We ran LDA on trigonal NbRe$_{2}$S$_{2}$Se$_{4}$ [P3m1] (remark: doubtful: it includes the strain energy of another functional's geometry) and found that its formation energy is -0.5 eV per atom.

When orthorhombic BaAuAl [Pnma] is calculated with r2SCAN, the volume is 29 Å³ per atom.

When monoclinic RuFeP$_{2}$ [P2$_{1}$/m] is calculated with PBEsol, the lattice constant a is 5.313 Å, the lattice constant b is 3.049 Å, the lattice constant c is 5.954 Å, the density is 7.537 g/cm³, the mean distance to the nearest neighbour is 2.261 Å and the β of the conventional cell is 91.12 °.

We ran HSE06 on orthorhombic Ba$_{2}$Mg$_{6}$Si$_{2}$Ge [Ima2] (remark: doubtful: it includes the strain energy of another functional's geometry) and found that its energy relative to the Amm2 order is 0.021 meV/atom.

When tetragonal Cd$_{5}$Li$_{4}$ [I4/mmm] (on the lattice of Au5Li4) is calculated with r2SCAN, the mean distance to the nearest neighbour is 2.786 Å and the mean distance from the Cd site to its 12 nearest neighbours is 2.843 Å.

When rhombohedral VRe$_{3}$Te$_{8}$ [R-3m] (on the lattice of VMn3Te8) is calculated with r2SCAN+rVV10, the density of states within about 0.4 eV of the Fermi level is 0.767 states/eV per atom, the spin polarisation near the Fermi level is 32.86 % and the largest spin moment on one atom is 1.605 μB.

When beta-acetonitrile (C2H3N) [Cmc21] (at 1 GPa) is calculated with HSE06+D3, the volume is 9 Å³ per atom. When C2H3N (Cmc21) at ambient pressure is measured, the volume is 10.74 Å³/atom (206 K, diffraction).

We ran rVV10 on monoclinic C$_{2}$H$_{6}$Hg [P2$_{1}$/c] and found that its electron effective mass is 0.89 electron masses.

We ran r2SCAN on tetragonal PbVNO$_{2}$ [P4/mmm] and found that its density of states within about 0.2 eV of the Fermi level is 0.271 states/eV per atom.

We ran r2SCAN on cubic MgTi$_{3}$C [Pm-3m] (on the lattice of MgZr3C) and found that its mean distance to the nearest neighbour is 2.489 Å and its mean distance from the Ti site to its 2 nearest neighbours is 2.298 Å.

When tetragonal Cu$_{2}$MoTe$_{4}$ [I-42m] is calculated with r2SCAN+rVV10, the lowest optical phonon at the zone centre (negative if imaginary) is 61.47 cm⁻¹.

We ran HSE06 on monoclinic Sn$_{3}$Bi$_{2}$Se$_{3}$Te$_{3}$ [C2/m] and found that its computed band gap is 0.0 eV.

We ran HSE06 on cubic Ca$_{6}$Cd$_{2}$N [Fm-3m] (+1% biaxial strain in the (111) plane) and found that its volume is 30 Å³ per atom.

We ran SevenNet-l3i5 (machine-learned potential) on cubic Nb$_{2}$WMo [Fm-3m] and found that its volume is 17 Å³ per atom.

We ran PBEsol on Mn16SnGe [C2/m] and found that its volume is 11 Å³ per atom.

When Cr3Pd [Pm-3n] is calculated with MS-PBEl, the volume is 12 Å³ per atom.

When monoclinic CuAg [P2$_{1}$/m] is calculated with PBEsol, the bulk modulus is 138 GPa.

When monoclinic WMo$_{3}$SSe$_{7}$ [Pm] is calculated with rev-vdW-DF2, the computed band gap is 0.8 eV.

We ran HISS on tetragonal U$_{2}$RhCd$_{8}$ [P4/mmm] and found that its computed band gap is 0.0 eV.

When rock-salt GaAs [Fm-3m] (on the lattice of GaP) is calculated with PET-MAD-S 1.6 (machine-learned potential), the bulk modulus is 147 GPa. In the lab, GaAs (F-43m) shows a bulk modulus of 78 GPa (single crystal, undoped, ultrasound).

When orthorhombic YGe$_{3}$ [Cmcm] (at 2 GPa) is calculated with HSE06, the density of states within about 0.2 eV of the Fermi level is 0.289 states/eV per atom.

We ran HSE06+D3(BJ) on monoclinic Hf$_{2}$VS$_{2}$Se$_{4}$ [Cm] (+1% biaxial strain in the (001) plane) and found that its magnetic moment is 0.1 μB per atom.

We ran r2SCAN on hexagonal Nb$_{3}$Ag$_{2}$ [P6$_{3}$/mmc] and found that its density is 8.054 g/cm³, its mean distance to the nearest neighbour is 2.688 Å, its lattice constant a is 4.696 Å, its lattice constant c is 10.68 Å and its mean distance from the Ag site to its 8 nearest neighbours is 2.819 Å.

When orthorhombic Fe$_{5}$PtPd$_{4}$ [Cmmm] is calculated with MACE-MPA-0 (machine-learned potential), the lowest optical phonon at the zone centre (negative if imaginary) is 79.84 cm⁻¹.

When Ir5Fe [Pm] (at 4 GPa) is calculated with PBEsol, the volume is 14 Å³ per atom.

When orthorhombic W$_{6}$CoPtNi$_{4}$ [Amm2] (on the lattice of Fe6CoPtNi4) is calculated with r2SCAN, the density of states within about 0.4 eV of the Fermi level is 0.700 states/eV per atom.

When rhombohedral Hg$_{3}$ZnSTe$_{3}$ [R3m] is calculated with r2SCAN, the formation energy is -0.3 eV per atom.

We ran PBEsol on cubic NbInF$_{3}$ [Pm-3m] (remark: doubtful: the cell is unstable against strain in DFT) and found that its elastic constant C11 is 147.7 GPa, its elastic constant C12 is 70.32 GPa and its elastic constant C44 is -29.10 GPa.

When rhombohedral CdPbSSe [R3m] is calculated with LDA (VWN), the electron effective mass is 0.20 electron masses.

We ran r2SCAN on IrNi3Cu6Al2 [P3m1] and found that its density of states within about 0.4 eV of the Fermi level is 0.491 states/eV per atom.

We ran PBEsol on hexagonal Hf$_{3}$Pt$_{2}$NiAl$_{3}$ [P-62m] and found that its volume is 17 Å³ per atom.

We ran HSE06 on orthorhombic silver gallate (AgGaO$_{2}$) [Pna2$_{1}$] and found that its longest distance from O to its first shell of neighbours is 1.850 Å.